Sn3SSe5 [R3, rhombohedral], -1.5% biaxial strain in the (0001) plane by PBE+D3 => computed band gap 0.6 eV [expt.: unstrained Sn3SSe5 (alloy, P-3m1): optical gap = 1.41 eV (300 K, piezoreflectance)]
Sn3Si5C4Ge4 [P3m1, trigonal], at 7.5 GPa by r2SCAN => lattice constant a 3.565 Å, lattice constant c 24.13 Å, density 5.221 g/cm³, mean distance to the nearest neighbour 2.127 Å, shortest distance from C to its first shell of neighbours 1.870 Å, longest distance from C to its first shell of neighbours 2.181 Å
SnTeO4 [Cmmm, orthorhombic] by PBE => energy of formation -1.2 eV per atom
In3Ge [Fm-3m] by MS2 (remark: doubtful: the k-mesh, or the interpolation on it, may be too coarse) => density of states within about 0.2 eV of the Fermi level 0.399 states/eV per atom, mean Fermi velocity 12.03 10⁵ m/s
AuAgSr2P2 [P-6m2, hexagonal] by PET-OMat-S (machine-learned potential) => bulk modulus 60 GPa
CaMgSi [Pnma], -0.75% biaxial strain in the (001) plane by HSE06 (remark: doubtful: the step to a band edge, which was taken from another method's bands, may not hold here) => computed smallest direct gap 0.310 eV [expt.: unstrained CaMgSi (Pnma): band gap = 0.26 eV (photoemission)]
fluorite-type scandium dihydride by PBEsol => density of states within about 0.2 eV of the Fermi level 0.233 states/eV per atom, mean Fermi velocity 5.664 10⁵ m/s
CdHgCl4 [P-4m2] by PET-MAD-S 1.6+D3(BJ) (machine-learned potential) => volume 25 Å³ per atom
AlGaAs2 [P3m1, trigonal] by GFN1-xTB (tight binding) => volume 23 Å³ per atom
VCr2Sn [Fm-3m] by SevenNet-0 (machine-learned potential) => volume 14 Å³ per atom
cinnabar-type mercury telluride by PBEsol (remark: without LO-TO splitting) => top optical phonon 165 cm⁻¹ [expt.: HgTe (zinc blende, F-43m): highest zone-centre phonon = 116 cm⁻¹ (film, 1.5 K, resonant Raman scattering)]
Al2Ru [Fm-3m], on the lattice of Al2Cu by LDA => mean distance to the nearest neighbour 2.453 Å, mean distance from the Ru site to its 8 nearest neighbours 2.453 Å
GaAs [P63mc], on the lattice of InAs by RPBE (remark: doubtful) => shear modulus (Hill average) 25.37 GPa, Young's modulus (Hill average) 50.34 GPa, elastic constant C11 51.95 GPa, elastic constant C12 0.88 GPa, elastic constant C13 -3.25 GPa, elastic constant C33 56.03 GPa [expt.: unstrained GaAs (F-43m): Young's modulus = 116 GPa; unstrained GaAs (phase not stated): shear modulus = 46.6 GPa (isotropic average)]
CuAl [P-6m2, hexagonal], +2% uniaxial strain along [1-100] by EAM (force field) => volume 13 Å³ per atom [expt.: unstrained CuAl (C2/m): volume = 14.03 Å³/atom (diffraction)]
KScTi2O6 [Pmm2] by PBEsol => computed band gap 2.9 eV
MgZnO2 [R-3m] by WC (remark: doubtful: it includes the strain energy of another functional's geometry) => energy relative to the R3m structure -16.12 meV/atom
ZrHf2SiO8 [P2, monoclinic] by r2SCAN => volume 13 Å³ per atom
WZ indium arsenide by PBE => shear modulus (Hill average) 24.27 GPa, Young's modulus (Hill average) 62.39 GPa, elastic constant C11 83.46 GPa, elastic constant C12 35.63 GPa, elastic constant C13 25.08 GPa, elastic constant C33 97.55 GPa [expt.: InAs (F-43m): shear modulus = 28 GPa, Young's modulus = 76 GPa (polycrystal)]
NbTi2N3 [I4/mmm, tetragonal], +0.75% biaxial strain in the (001) plane by PET-OMat-S (machine-learned potential) => energy relative to the unstrained cell 2.072 meV/atom, mean in-plane stress, positive in tension 4.277 GPa
InScLa2O6 [P21/c, monoclinic], -2.4% biaxial strain in the (001) plane by vdW-DF-C09 => mean electron mass 1.34 electron masses
tungsten disulfide (WS2), free-standing 2D crystal, +4.5% uniaxial strain along a shortest lattice vector, other dimensions held by Stillinger-Weber (force field) => energy relative to the unstrained cell 21.32 meV/atom, uniaxial stress, positive in tension 5.157 N/m
NbHf9 [P-6m2, hexagonal], at 10 GPa by r2SCAN => volume 20 Å³ per atom
Pb3Si5 [Pmm2], -1% biaxial strain in the (001) plane by PBEsol => computed band gap 0.0 eV
InPtLaSi2 [Pmm2, orthorhombic] by PET-OMat-S (machine-learned potential) => volume 21 Å³ per atom
hcp cadmium, -3% biaxial strain in the (10-10) plane by CHGNet 0.3.0 (machine-learned potential) => volume 23 Å³ per atom [expt.: unstrained Cd (P63/mmc): volume = 21.59 Å³/atom (diffraction)]
NiFeO2 [P4/mmm, tetragonal], -1.5% biaxial strain in the (001) plane by MACE-MPA-0 (machine-learned potential) => energy relative to the unstrained cell 3.986 meV/atom, mean in-plane stress, positive in tension -4.375 GPa
Hf4C3N [Pm-3m], +1.6% biaxial strain in the (001) plane by PBE => density of states within about 0.2 eV of the Fermi level 0.180 states/eV per atom, energy relative to the unstrained cell 10.95 meV/atom, mean in-plane stress, positive in tension 8.725 GPa
zeta′-GaAg2, at 3 GPa by PBEsol (remark: doubtful) => density of states at the Fermi level 0.332 states/eV per atom
BiLi6KO6 [R-3m, rhombohedral] by PBE => energy of formation -1.7 eV per atom
MoWSe4 [P-3m1, trigonal], on the lattice of WMoS4 by rev-vdW-DF2 => mean distance to the nearest neighbour 2.507 Å, mean distance from the Se site to its 3 nearest neighbours 2.507 Å
B20 nickel monosilicide [P213, cubic] by SevenNet-l3i5 (machine-learned potential) => volume 11 Å³ per atom [expt.: NiSi (Pnma): volume = 12.15 Å³/atom (diffraction)]
cubic Ir2CuS4, -1.5% biaxial strain in the (001) plane by PBE => energy relative to the unstrained cell 4.506 meV/atom, mean in-plane stress, positive in tension -2.712 GPa